crystal, symmetry, case, method, remark, result, experimental value
rutile-type SiO2, -, -, PBE, -, density 4.152 g/cc; mean NN distance 1.772 Å; lattice parameter a 4.227 Å; c lattice constant 2.689 Å; avg. NN distance at the Si site (6 neighbors) 1.793 Å, "density = 4.287 g/cm³ (stishovite, X-ray density), a = 4.179, c = 2.665 Å (powder)"
rock-salt SnS, Fm-3m, -, PBE, -, density 5.038 g/cc; mean NN distance 2.918 Å; lattice parameter a 5.836 Å; avg. NN distance at the S site (6 neighbors) 2.918 Å, "a = 5.8 Å (NaCl type, 298 K); SnS (Pnma): density = 5.08 g/cm³ (288 to 298 K)"
intermetallic ZrVMn, Imma, +0.75% uniaxial strain along [010], PBE, -, distance from Mn to its farthest first-shell neighbor 2.528 Å; average transverse strain -0.254 %, -
Li2VTe2, P-4m2, -, PET-OMat-S (machine-learned potential), -, compression modulus 24 GPa, -
TiWCu2, P4mm, -, EAM (force field), doubtful: it relaxed to a cell whose proportions differ from the given one's by over 8%; without LO-TO splitting, ω_max(Γ) 260 cm-1, -
CuBiOTe, P4/nmm, +3% uniaxial strain along [001], PBE, -, lattice parameter a 4.028 Å; c lattice constant 10.03 Å; density 8.488 g/cc; mean NN distance 2.528 Å; minimum first-shell distance around Bi 2.373 Å; distance from Bi to its farthest first-shell neighbor 2.373 Å, "unstrained CuBiOTe (P4/nmm): a = 4.041, c = 9.524 Å"
rock-salt TlI, -, "+1% biaxial strain in the (001) plane, other dimensions held", PBE, -, theoretical direct band gap 2.266 eV, unstrained TlI (Cmcm): band gap = 2.79 eV
barium titanium tantalum oxide Ba2TiTaO6, P4/mmm, -, PBE, -, V/N 14 Å³ per atom, -
wurtzite AlP, -, -, GW (G0W0 from PBE), -, theoretical direct band gap 3.292 eV, AlP (phase not stated): smallest direct gap = 3.62 eV (77 K)
SnGe4SiN8, R3m, -, PBEsol, -, ε(0) 16, -
hafnium zirconium vanadium selenide HfZrVSe6, P3m1, -, PBE, doubtful: it includes the strain energy of another functional's geometry, formation energy from the elements -0.8 eV per atom, -
NdVO3, Pm-3m, -, PBEsol, -, "near-Fermi-level density of states (DOS, window half-width ≈ 0.2 eV) 1.518 states/eV per atom; spin polarization P close to the Fermi level 73.94 %; highest spin magnetic moment among all atomic sites 3.169 μ_B", -
titanium tantalum carbide TiTaC2, Pmmn, "+2.4% uniaxial strain along [100], other dimensions held", r2SCAN, -, lowest Γ-point phonon frequency excluding acoustic modes (imaginary reported as negative) 110.8 cm-1, -
hafnium niobium oxide HfNbO4, P-4m2, -, MACE-MPA-0 (machine-learned potential), without LO-TO splitting, ω_max(Γ) 603 cm-1, -
intermetallic LaZn2, Imma, -, PBEsol, -, "near-Fermi-level density of states (DOS, window half-width ≈ 0.2 eV) 0.812 states/eV per atom", -
Gd2O2Se, P-3m1, -2.4% uniaxial strain along [0001], MACE-MPA-0 (machine-learned potential), -, E_strain 4.563 meV/atom; uniaxial stress (tension positive) -3.320 GPa, -
hafnium zirconium titanium nitride HfZrTiN3, Imm2, -2% biaxial strain in the (001) plane, PBE, -, "near-Fermi-level density of states (DOS, window half-width ≈ 0.2 eV) 0.385 states/eV per atom; E_strain 15.02 meV/atom; mean in-plane stress (negative in compression) -10.91 GPa", -
Mg2AsBr, R3m, at 8 GPa, HSE06@PBE, -, theoretical direct band gap 1.109 eV, -
magnesium nickel fluoride MgNiF4, Cmmm, -, PBE+U, -, effective mass of electrons 2.42 m₀, -
WTaS4, R3m, -, PBE+D3(BJ), -, formation energy from the elements -1.0 eV per atom, -
K2SnBr3I3, Fmm2, -, PBE, doubtful, lattice constant b 11.65 Å, -
PtInAl2, P-3m1, -, PET-OMAD-S (machine-learned potential), -, GH 27.72 GPa; isotropic Young's modulus in the Voigt–Reuss–Hill (VRH) scheme 74.38 GPa; elastic stiffness constant C11 117.3 GPa; elastic stiffness constant C12 49.15 GPa; elastic stiffness constant C13 49.80 GPa; elastic stiffness constant C33 187.1 GPa, -
strontium calcium molybdenum oxide Sr2CaMoO6, I4/m, -, PBE, -, V/N 14 Å³ per atom, Sr2CaMoO6 (P21/c): volume = 13.79 Å³/atom (diffraction)
Bi2Sb4Se2Te7, C2/m, +0.8% uniaxial strain along [010], PET-MAD-S 1.6+D3(BJ) (machine-learned potential), -, V/N 32 Å³ per atom, -